antifluorite Li$_{2}$Se (Fm-3m, no. 225), +1.5% equibiaxial strain in (110), other strain components zero by DFT-HSE06 => theoretical E$_{gap}$ 4.12 eV
B1 LiF, at p = 10 GPa by PBE0@PBE => theoretical E$_{gap}$ 13.54 eV; vs experimental value: LiF (Fm-3m) at ambient pressure: band gap = 13.7 eV (single crystal, direct)
tetragonal TiBaO$_{3}$ (P4mm, no. 99), -1% uniaxial deformation along [001] by GW (G0W0@LDA) => theoretical E$_{gap}$ 3.37 eV; vs experimental value: unstrained TiBaO3 (P4mm): band gap = 3.2 eV
ZrHfSiO$_{6}$ (P3m1, no. 156) by GW (G0W0@PBE) => theoretical E$_{gap}$ 3.74 eV
CsNSe (Amm2, no. 38) by HSE03 => theoretical E$_{gap}$ 0.00 eV
Cd$_{2}$PI (P3m1, no. 156), under biaxial strain of -2.4% in the (0001) plane by DFT-HSE06 => theoretical E$_{gap}$ 0.63 eV
Mo2S3Se (P-6m2) by PBE+D3(BJ) => theoretical E$_{gap}$ 0.77 eV; vs experimental value: Mo2S3Se (alloy, P63/mmc): optical gap = 1.79 eV (1 layer, photoluminescence)
wurtzite MgS (P63mc), -0.8% biaxial strain in the (0001) plane by DFT-PBEsol => theoretical E$_{gap}$ 3.41 eV
BAl$_{7}$N$_{8}$ (Pm, no. 6) by PBEsol0 => theoretical E$_{gap}$ 5.90 eV
TiZr$_{2}$HfSe$_{8}$ (P-42m, no. 111) by DFT-PBE => theoretical E$_{gap}$ 0.20 eV
Al$_{4}$TeSe$_{2}$S (P3m1, no. 156), same cell size and shape as Ga$_{4}$TeSe$_{2}$S by DFT-PBE => theoretical E$_{gap}$ 0.74 eV
gamma-Ge$_{3}$N$_{4}$ (Fd-3m, no. 227) by WC => theoretical E$_{gap}$ 1.87 eV
CaGa2P2 (P63/mmc), at 3 GPa by WC (remark: doubtful: the gap is so narrow that the bands may be crossed or inverted) => theoretical E$_{gap}$ 0.08 eV
β-Si3N4 (P63/m), -2.4% biaxial strain in the (10-10) plane by HSE06@PBE => theoretical E$_{gap}$ 5.94 eV; vs experimental value: unstrained Si3N4 (amorphous): band gap = 5.0 eV (approximate value)
Zn$_{2}$BaAs$_{2}$ (Pnma, no. 62), ε = +3% along [100], all other strain components zero by DFT (LDA) => theoretical E$_{gap}$ 0.18 eV; vs experimental value: unstrained Zn2BaAs2 (tetragonal ThCr2Si2-type (beta), I4/mmm): band gap = 0.23 eV (ceramic, four-probe dc conductivity)
YScInN3 (P3m1), +1.5% biaxial strain in the (0001) plane by revPBE => theoretical E$_{gap}$ 1.26 eV
RhTi (Pm-3m, no. 221), same cell size and shape as FeRh by AM05 => theoretical E$_{gap}$ 0.00 eV; vs experimental value: unstrained RhTi (phase not stated): band gap = 0 eV (a metal, no gap)
AlPO$_{4}$ (I-4, no. 82), under biaxial strain of -2.25% in the (001) plane by DFT-r2SCAN => theoretical E$_{gap}$ 6.60 eV; vs experimental value: unstrained AlPO4 (phase not stated): optical gap = 8.1 eV
ScFe$_{3}$C (Pm-3m, no. 221), same cell size and shape as Fe$_{3}$AlC by DFT-r2SCAN => theoretical E$_{gap}$ 0.00 eV
FeTeSe (Pmn21) by DFT-HSE06 => theoretical E$_{gap}$ 1.06 eV
AlY$_{2}$Sc$_{2}$N$_{5}$ (R3m, no. 160), at p = 20 GPa by DFT-PBE => theoretical E$_{gap}$ 0.00 eV
ZrSi$_{2}$O$_{6}$ (C222, no. 21), under biaxial strain of -4.5% in the (100) plane by GLLB-SC => theoretical E$_{gap}$ 9.15 eV
ZrTa3Si4C8 (I-4m2) by DFT-PBE => theoretical E$_{gap}$ 0.00 eV
t-Se by r²SCAN+D3(BJ) => theoretical E$_{gap}$ 0.62 eV; vs experimental value: band gap = 1.74 eV (hexagonal, 300 K, direct)
TiO$_{2}$ (P6$_{2}$22, no. 180), under biaxial strain of -1.5% in the (11-20) plane by DFT-HSE06 => theoretical E$_{gap}$ 5.10 eV; vs experimental value: unstrained TiO2 (phase not stated): band gap = 3.2 eV (bulk)
MgSiN$_{2}$ (P3m1, no. 156), under biaxial strain of +0.5% in the (0001) plane by DFT-HSE06 => theoretical E$_{gap}$ 2.68 eV; vs experimental value: unstrained MgSiN2 (Pna21): band gap = 5.6 eV (X-ray emission and absorption)
NiYSi$_{3}$ (Cmmm, no. 65) by DFT-PBEsol => theoretical E$_{gap}$ 0.00 eV; vs experimental value: band gap = 0 eV (a metal, no gap)
HfZrW2N4O4 (Cm) by PW91 => theoretical E$_{gap}$ 1.15 eV
monoclinic TaBiBa$_{2}$O$_{6}$ by DFT-PBE => theoretical E$_{gap}$ 2.54 eV; vs experimental value: TaBiBa2O6 (R-3): band gap = 3.2 eV (film, 40 nm, optical absorption)
GeSn4C5 (R3m) by r²SCAN+rVV10 => theoretical E$_{gap}$ 0.00 eV
stishovite (SiO$_{2}$) by GW (G0W0@PBE) => theoretical E$_{gap}$ 7.93 eV; vs experimental value: optical gap = 8.75 eV (single crystal, 290 K, optical absorption threshold)
Ti3VSi4 (Pmmm), +3% biaxial strain in the (010) plane by WC => theoretical E$_{gap}$ 0.00 eV